DFT results

Experimentally, PbO (P4/nmm) has a smallest direct gap of 2.84 eV (300 K, optical absorption). Experimentally, PbO (phase not stated) has a density of 9.14 g/cm³ (298 K). According to HSE06 hybrid DFT, PbO (space group R-3) has a computed least direct gap of 3.34 eV, a density of 7.24 g/cm³ and an energy above competing phases of 72 meV/atom.

According to r2SCAN meta-GGA, orthorhombic PrGaO$_{3}$ has an energy of formation of -2.90 eV/atom.